Simulation summary

At the DFT (LDA) level, a CdSb-type ZnSb(100) slab (9.4 Å film) shows a surface energy of 0.6 J/m².
At the MACE-MPA-0 (machine-learned potential) level, a neutral Hf-on-Al antisite (site 1 of 2) in C14 HfAl2 in P63/mmc (36-atom cell, Al-rich) shows a formation energy of 2.2 eV.
At the MS2 level, an O-for-N substitution (site 2 of 4) in Si2GeN4 in #11 (1 in 16) (remark: doubtful: it includes the strain energy of another functional's geometry) shows a substitution energy of 0.8 eV.
At the DFT-r2SCAN level, the (111) surface of Cu2O in Pn-3m (4.9 Å film) shows an electron affinity of 4.3 eV. When Cu2O (cuprite, Pn-3m) is measured, the electron affinity is 3.1 eV (300 K, approximate).
According to DFT-PBEsol, Nb5HfN6 in #187 has an elastic constant C33 of 650.6 GPa, an elastic constant C44 of 191.1 GPa and a Poisson's ratio (Hill average) of 0.249.
According to DFT-PBEsol, a Ge-for-In substitution (site 3 of 5) in ordered In2.5Al0.5NSb2 in #6 (20% Ge) has a density of states within about 0.4 eV of the Fermi level of 0.280 states/eV per atom.
At the DFT (LDA) level, the (111) surface of NiSi2 in Fm-3m (9.4 Å film) shows a density of states within about 0.2 eV of the Fermi level of 0.328 states/eV per atom.
According to rev-vdW-DF2, a sheet of MoReS4 in Pmma (2 layers) has a cleavage energy of 0.5 J/m².
According to DFT (LDA), ordered Sc0.5Al0.25In0.25N in #25 (remark: doubtful) has a hole mass (harmonic mean over directions) of 0.561 m_e.
According to rigid-ion Morse (force field), Sn3TiO8 in #21 has a bulk modulus of 173 GPa.
According to WC, ordered Si0.875Ge0.125 in #215 has a shear modulus (Hill average) of 58.83 GPa, a Young's modulus (Hill average) of 144.3 GPa, an energy of mixing from Si and Ge in the Fd-3m structure of 5.748 meV/atom, a Poisson's ratio (Hill average) of 0.227, a Vickers hardness (empirical estimate) of 8.883 GPa and a longitudinal speed of sound in a polycrystal of 7.853 km/s.
According to DFT-PBEsol, a CoMnS2(11-20) slab in #166 (6.8 Å film) (remark: doubtful) has a surface energy of 0.6 J/m².
At the DFT-PBEsol level, a B2 RuHf(110) slab in #221 (13.6 Å film) shows a surface energy of 2.6 J/m².
According to GLLB-SC, a sheet of orthorhombic GeS in #62 (2 layers) has a theoretical smallest direct gap of 2.547 eV. When bulk GeS (Pnma) is measured, the smallest direct gap is 1.6 eV (single crystal, room-temperature absorption).
At the DFT-PBEsol level, a Ga2NAs(11-20) slab in #160 (5.4 Å film) shows an ionization potential of 4.9 eV.
At the MACE-MPA-0 (machine-learned potential) level, D019 Co3Nb shows a formation energy of -0.2 eV per atom. In the lab, Co3Nb (phase not stated) shows a formation enthalpy of -14.1 kcal/mol (298 K).
According to DFT-PBE, a sheet of 1T-HfSe2 in #164 (3 layers) has an electron affinity of 5.1 eV.
According to WC, OsCuO3 in #167 (remark: doubtful: it includes the strain energy of another functional's geometry) has a formation energy of -0.8 eV per atom.
According to DFT-PBE, an ordered LiCl0.5I0.5(11-20) slab in #166 (8.0 Å film) has an ionization potential of 6.0 eV.
At the rev-vdW-DF2 level, the (110) surface of Zn3SO2 in Cmc21 (15.3 Å film) (remark: doubtful: it includes the strain energy of another functional's geometry) shows a surface energy of 0.8 J/m².
According to EAM (force field), Cu4Zr3Pd in Im-3m has a bulk modulus of 128 GPa.
At the DFT-PBEsol level, ordered Sn0.25Si0.25Ge0.5O2 in #3 shows a mean electron effective mass of 0.25 electron masses.
At the PBE+D3 level, a neutral S-site vacancy (site 1 of 6) in Zn5MgS6 in #8 (36-atom cell, from the pure elements) (remark: doubtful: it includes the strain energy of another functional's geometry) shows a formation energy of 4.1 eV.
At the DFT-r2SCAN level, Li7Au2N3 in R-3m (remark: doubtful: it includes the strain energy of another functional's geometry) shows a formation energy of -0.3 eV per atom.